| compound | symmetry | functional | ΔE_f [eV per atom] | experimental value |
|---|---|---|---|---|
| hexagonal CrI₃ | P6₃/mcm | r²SCAN+U+rVV10 | -0.5 | CrI3 (hexagonal): formation enthalpy = -205 kJ/mol (298 K) |
| tetragonal DyZrSn | P4/nmm | DFT-r2SCAN | -0.7 | - |
| V6Si5 | Ibam | DFT-r2SCAN | -0.6 | formation enthalpy = -557 kJ/mol (give or take 0.021) |
| monoclinic Ni₇Ge₃ | C2/m | DFT-r2SCAN | -0.2 | - |
| ε-FeSi | - | DFT (LDA) | -0.6 | formation enthalpy = -76.9 kJ/mol (298 K) |
| monoclinic Ba₄Ce₂In₂O₁₁ | Pm | r²SCANh | -2.9 | - |
| Ni2FeO2(BO3) | Pbam | r²SCAN+U | -1.8 | - |
| orthorhombic CaHfO₃ | - | DFT-HSE06 | -3.5 | formation enthalpy = -433 kcal/mol (298 K) |
| orthorhombic CaPdIn₄ | Cmcm | DFT-r2SCAN | -0.5 | - |
| orthorhombic Ca₂ZnP₂ | Cmc2₁ | r²SCAN+rVV10 | -1.2 | - |
| Hf3ZnN | Cmcm | DFT-r2SCAN | -1.0 | - |
| rhombohedral YGaO₃ | R-3 | DFT-r2SCAN | -2.9 | - |
| hexagonal Sc₃GeN₂ | P6₃/mmc | DFT-r2SCAN | -1.7 | - |
| monoclinic Sr₂VN₃ | C2/c | DFT-r2SCAN | -1.4 | - |
| Hf2InC MAX phase | P63/mmc | DFT-r2SCAN | -0.8 | - |
| behierite (TaBO₄) | - | DFT-HSE06 | -2.8 | - |